{"compound": "orthorhombic SrZrO₃ (SZO)", "space_group": "Pnma", "method": "DFT-LDA", "V/N [Å3/atom]": 13.4, "experiment": "volume = 13.79 Å³/atom (diffraction)"}